CdZnSn4O10 (space group Amm2), +1% biaxial strain in the (010) plane by optB88-vdW → calculated band gap 0.8 eV
wurtzite magnesium monoxide (space group P6<sub>3</sub>mc, hexagonal), under +3% shear between [11-20] and [1-100] by HSE06@PBE → calculated band gap 5.1 eV [measured: unstrained MgO (Fm-3m): band gap = 7.6 eV]
Ti<sub>2</sub>MgCaP<sub>4</sub> (space group P4/mmm, tetragonal) by WC → calculated band gap 0.0 eV
GeS (germanium(II) sulfide), 2D form by HSEsol → calculated band gap 1.8 eV
WSTe (space group P-6m2, hexagonal), -1.2% isotropic strain within the (0001) plane by LDA → calculated band gap 0.0 eV
GaSe (space group P63/mmc), +3% biaxial strain in the (11-20) plane, other dimensions held by MS2 → calculated band gap 0.0 eV [measured: unstrained GaSe (P-6m2): band gap = 1.99 eV (band-edge photoluminescence peak)]
Ba3Mo2O7 (space group I4/mmm), -3% biaxial strain in the (110) plane, other dimensions held by PBEsol → calculated band gap 0.0 eV
2H-carborundum (space group P6<sub>3</sub>mc, hexagonal), -1% isotropic strain within the (0001) plane by LDA → calculated band gap 2.0 eV [measured: unstrained SiC (2H, P63mc): band gap = 3.2 eV]
GaAl6As6Sb (space group R3m) by PBE (remark: doubtful: the gap is so narrow that the bands may be crossed or inverted) → calculated band gap 0.1 eV
Ti<sub>3</sub>S<sub>2</sub>Se<sub>4</sub> (space group P-3m1, trigonal) by r2SCAN+D3(BJ)+SOC → calculated band gap 0.0 eV
AlB3N4 (space group Imm2) by PBE+D3(BJ) → calculated band gap 2.9 eV
cubic boron monoarsenide, (001)-plane biaxial strain: +1%, cell clamped out of plane by GW (G0W0 from PBE) → calculated band gap 1.7 eV [measured: unstrained BAs (cubic (zinc blende), F-43m): band gap = 1.82 eV (single crystal, 300 K, UV-visible absorption)]
ordered In<sub>0.5</sub>Ga<sub>0.5</sub>S (space group I4/mcm, tetragonal), initialized in the I4/mcm phase by HSE06@PBE → calculated band gap 0.5 eV
ordered AgTa<sub>0.5</sub>Nb<sub>0.5</sub>O<sub>3</sub> (space group R3, rhombohedral), (0001)-plane biaxial strain: +4.5%, cell clamped out of plane by HSE06@PBE → calculated band gap 3.7 eV
α-quartz SiO2 (space group P3221), +3% uniaxial strain along [1-100], other dimensions held by HSE06 → calculated band gap 7.5 eV [measured: unstrained SiO2 (quartz, P3121): band gap = 9.0 eV (approximate)]
ordered Mg<sub>0.5</sub>Zn<sub>0.5</sub>S<sub>0.75</sub>Se<sub>0.25</sub> (space group Amm2, orthorhombic), -1% isotropic strain within the (100) plane by HSE06@PBE → calculated band gap 3.2 eV